formula & symmetry & case & theory & remark & result & experiment \\
\hline
orthorhombic Co4Ir2MoW & Amm2 & (001) plane strained biaxially by -0.5% & PBEsol & - & D(E) averaged from about 0.2 eV below to about 0.2 eV above E_F 0.791 states/eV per atom; spin polarisation in the vicinity of the Fermi level 5.37 %; largest on-site spin moment 0.447 μB; E_strained − E_unstrained 1.142 meV/atom; average in-plane stress (tensile positive) -2.991 GPa & - \\
orthorhombic GePbSi3 & Imm2 & - & WC & - & D(E) averaged from about 0.2 eV below to about 0.2 eV above E_F 0.041 states/eV per atom & - \\
Ba2CuFeO3S & P4/nmm & - & PBEsol & - & heat of formation -1.85 eV/atom & - \\
trigonal Ge6SiSn5 & P3m1 & (0001) plane strained biaxially by -1% & PBEsol & - & D(E) averaged from about 0.4 eV below to about 0.4 eV above E_F 0.095 states/eV per atom; E_strained − E_unstrained 2.358 meV/atom; average in-plane stress (tensile positive) -1.306 GPa & - \\
trigonal Cu2Se2Sr & P-3m1 & - & PBEsol & - & heat of formation -0.84 eV/atom & - \\
hexagonal trilithium nitride & P6/mmm & (0001) plane strained biaxially by -2.4% & PBEsol & - & unit-cell parameter a 3.523 Å; unit cell dimension c 3.858 Å; mass density 1.395 g/cm^3; mean nearest-neighbour distance 1.981 Å; smallest first-neighbour distance of nitrogen 1.929 Å; d_max from N to its first coordination shell 2.034 Å & unstrained Li3N (P6/mmm): density = 1.27 g/cm³; unstrained Li3N (alpha, hexagonal, P6/mmm): a = 3.651, c = 3.872 Å (300 K, powder XRD) \\
cubic As4GeS8 & F-43m & - & r2SCAN & - & energy at which optical absorption first reaches 10 per micrometre 1.859 eV; power reflection coefficient at 589 nm 37.88 %; refractive index at 589 nm 4.089; 589 nm extinction coefficient 0.657; refractive index at 193 nm 1.624; 193 nm extinction coefficient 2.133 & - \\
trigonal antimony selenide bromide & P3m1 & - & OFR2 & - & energy at which optical absorption first reaches 10 per micrometre 1.906 eV; power reflection coefficient at 589 nm 39.28 %; refractive index at 589 nm 4.212; 589 nm extinction coefficient 0.763; refractive index at 193 nm 0.837; 193 nm extinction coefficient 1.681 & - \\
HfZr3Ni2Ge2Si2 & Cm & - & WC & - & D(E) averaged from about 0.2 eV below to about 0.2 eV above E_F 0.581 states/eV per atom & - \\
orthorhombic Fe5PdPt4 & Pmmm & - & r2SCAN & - & D(E) averaged from about 0.2 eV below to about 0.2 eV above E_F 0.579 states/eV per atom; spin polarisation in the vicinity of the Fermi level -49.31 %; largest on-site spin moment 3.195 μB & - \\
tetragonal Cd2La5Sn & I4/mcm & (001) plane strained biaxially by -1.2% & r2SCAN & - & D(E) averaged from about 0.4 eV below to about 0.4 eV above E_F 1.197 states/eV per atom; E_strained − E_unstrained 1.975 meV/atom; average in-plane stress (tensile positive) -0.807 GPa & - \\
orthorhombic CZGeSe & Ama2 & - & PET-MAD-S 1.6 (machine-learned potential) & - & bulk modulus B 63 GPa & - \\
monoclinic C6H8N2O2 & P21/c & - & r2SCAN+D3(BJ) & - & calculated min. direct gap 2.497 eV & - \\
monoclinic C7H11NO4 & P21 & 4 GPa & LDA & doubtful & m_e* 3.88 m0 & - \\
Sc4Ag2InAl & R-3m & - & PBEsol & - & heat of formation -0.39 eV/atom & - \\
tetragonal ferric antimonate & I41md & spin-paired calculation & r2SCAN & - & unit-cell parameter a 6.388 Å; unit cell dimension c 6.037 Å; mass density 6.513 g/cm^3; mean nearest-neighbour distance 1.939 Å & FeSbO4 (rutile, P42/mnm): density = 6 g/cm³ (powder) \\
trigonal Co2PdPt & P3m1 & - & EAM (force field) & - & atomic volume 13.1 Å^3/atom & - \\
tetragonal xenon(II) chloride & I4/mmm & - & r2SCAN+D4 & - & static dielectric constant κ 2.6 & - \\
TiZr3SSe7 & P3m1 & - & HSE06+D3(BJ) & - & calculated band gap 0.70 eV & - \\
trigonal GaO3Si & P-31m & +2.25% shear deformation between [1-100] and [0001] & HSE06 & - & calculated band gap 5.39 eV & - \\
rhombohedral Al2S5SeZn3 & R3 & (0001) biaxial strain, ε_∥ = +3%, ε_⊥ = 0 & PET-OMat-S (machine-learned potential) & - & E_strained − E_unstrained 13.07 meV/atom; average in-plane stress (tensile positive) 2.945 GPa & - \\
orthorhombic Co6NiTi5 & Immm & +1.5% shear deformation between [010] and [100] & MACE-MPA-0 (machine-learned potential) & - & E_strained − E_unstrained 0.668 meV/atom; shearing stress 1.124 GPa & - \\
trigonal IrRu3 & P3m1 & (0001) plane strained biaxially by -2.4% & PBEsol & - & calculated band gap 0.00 eV & - \\
zinc-blende GaSb & F-43m & -2.4% biaxial strain in the (001) plane & PBEsol & - & E_strained − E_unstrained 9.567 meV/atom; average in-plane stress (tensile positive) -2.066 GPa & - \\
triclinic C16H4Cl4N4 & P-1 & (010) plane strained biaxially by -0.5% & PET-OMAD-S+D3(BJ) (machine-learned potential) & doubtful: it relaxed to a cell whose proportions differ from the given one's by over 8% & atomic volume 12.2 Å^3/atom & unstrained C16H4Cl4N4 (P-1): volume = 12.89 Å³/atom (296 K, diffraction) \\
triclinic GaInSe3TeZn & P1 & +2.4% uniaxial strain parallel to [100] & revM06 & - & calculated band gap 3.41 eV & - \\
rhombohedral NiPd3Te6 & R3m & - & MACE-MPA-0 (machine-learned potential) & - & bulk modulus B 38 GPa & - \\
rhombohedral AlHf3Ru4 & R-3m & - & HSE06 & - & heat of formation -1.00 eV/atom & - \\
tetragonal Ba2FO3Tl & P4/nmm & using the Ba2InO3F cell parameters & PBE0 & - & calculated band gap 2.08 eV & - \\
delafossite AgGaO2 & R-3m & - & r2SCAN & - & polycrystalline shear modulus in the Voigt-Reuss-Hill approximation 48.93 GPa; polycrystalline Young's modulus (Hill) 133.3 GPa; elastic constant C11 261.3 GPa; elastic constant C12 95.09 GPa; elastic constant C13 80.56 GPa & - \\
cubic PtSbTb & F-43m & - & HSE06 & - & magnetization M 2.00 μ_B/atom & - \\
TiVGe & I4/mmm & - & PBEsol & - & heat of formation -0.63 eV/atom & - \\